1. Ta3Ga (space group P4/mmm): PET-OMAD-S (machine-learned potential) (remark: without LO-TO splitting) highest-frequency Γ mode without LO–TO splitting 198 cm⁻¹
2. RhCu2Al4 (space group Cmmm): r²SCAN (remark: without LO-TO splitting) highest-frequency Γ mode without LO–TO splitting 380 cm⁻¹
3. Zr₄RuCu (space group Cmmm, #65), under biaxial strain of +0.5% in the (100) plane: GGA-PBEsol (remark: without LO-TO splitting) highest-frequency Γ mode without LO–TO splitting 224 cm⁻¹
4. BaSrMgTeO6 (space group Cm): GGA-PBEsol (remark: without LO-TO splitting) highest-frequency Γ mode without LO–TO splitting 734 cm⁻¹
5. AgBi2AsS2 (space group I-4m2), at 1 GPa: MACE-MPA-0 (machine-learned potential) (remark: without LO-TO splitting) highest-frequency Γ mode without LO–TO splitting 230 cm⁻¹
6. BaCuGaSi₂ (space group I-4m2, #119): PET-OMat-S (machine-learned potential) (remark: without LO-TO splitting) highest-frequency Γ mode without LO–TO splitting 345 cm⁻¹
7. Ta₂WCo (space group Fm-3m, #225), lattice parameters set to Ta₂WRu values: HSE (remark: without LO-TO splitting) highest-frequency Γ mode without LO–TO splitting 208 cm⁻¹
8. ScGaAl₂N₄ (space group R3m, #160): GGA-PBEsol (remark: without LO-TO splitting) highest-frequency Γ mode without LO–TO splitting 781 cm⁻¹
9. SO₂ (space group Ama2, #40): GGA-PBEsol (remark: without LO-TO splitting) highest-frequency Γ mode without LO–TO splitting 1204 cm⁻¹ [measured: SO2 (Aea2): highest zone-centre phonon 1322 cm⁻¹ (infrared absorption)]
10. Cs₄Cu₄Te₃Se (space group Cm, #8), -4.5% strain along [100], no Poisson relaxation: GGA-PBEsol (remark: without LO-TO splitting) highest-frequency Γ mode without LO–TO splitting 314 cm⁻¹
11. RbSrSbCl₆ (space group P312, #149): PET-OMAD-S+D3(BJ) (machine-learned potential) (remark: doubtful: it relaxed to a cell whose proportions differ from the given one's by over 8%; without LO-TO splitting) highest-frequency Γ mode without LO–TO splitting 242 cm⁻¹
12. Cs₂CaCd₂S₄ (space group C2/m, #12), -1.2% uniaxial strain parallel to [100]: GGA-PBEsol (remark: without LO-TO splitting) highest-frequency Γ mode without LO–TO splitting 295 cm⁻¹